Compound & Symmetry & System & Theory & Remark & Result & experimental value \\
\hline
Cu1 Ni1 O6 Si2 & C2/c, #15 & - & PBE+U & - & a 9.923 Å; unit-cell parameter b 8.968 Å; lattice constant c 5.353 Å; lattice parameter β (conventional cell) 111.5 deg & - \\
C1 Mo1 Si1 Ti1 & R3m, #160 & - & LAK & - & D(E) averaged from about 0.2 eV below to about 0.2 eV above EF 0.713 states/eV per atom; avg. Fermi velocity vF 3.640 10⁵ m/s & - \\
NiAs-type manganese monoantimonide & - & under biaxial strain of +2% in the (0001) plane & PBE & - & D(E) averaged from about 0.2 eV below to about 0.2 eV above EF 0.568 states/eV per atom; spin polarization near the Fermi level 1.59 %; maximum site-projected spin moment 3.322 μB; energy relative to the unstrained structure 5.157 meV per atom; mean in-plane stress (negative in compression) 2.242 GPa & unstrained MnSb (NiAs type, P63/mmc): ordered moment 3.3 μB (powder, for Mn, 293 K, magnetic form factor extrapolated to zero scattering vector, neutron diffraction) \\
wurtzite boron monophosphide & P63mc, #186 & - & PBEsol & - & calculated smallest direct gap 2.689 eV & BP (F-43m): smallest direct gap 4.25 eV (film, photo- and electroreflectance) \\
BaSrTi2O6 & Fm-3m & at 20 GPa & PBEsol & doubtful & hole conductivity effective mass (directional harmonic mean) 1.055 m_0 & - \\
lanthanum lutetium oxide & C2/m, #12 & - & r²SCAN & - & a 13.43 Å; unit-cell parameter b 3.823 Å; lattice constant c 6.461 Å; theoretical density 8.160 g/cm3; ⟨dNN⟩ 2.265 Å; lattice parameter β (conventional cell) 117.4 deg & - \\
zirconium titanate & Pc, #7 & under biaxial strain of -2.4% in the (010) plane & LDA & - & cell volume per atom 10.4 A^3/atom & - \\
manganese nickel silver phosphide (Mn3Ni2AgP3) & Amm2, #38 & under biaxial strain of -0.8% in the (001) plane & PBEsol & - & maximum first-shell Ag–neighbour separation r_max 2.850 Å; out-of-plane strain ε⊥ for the (001) orientation 1.078 % & - \\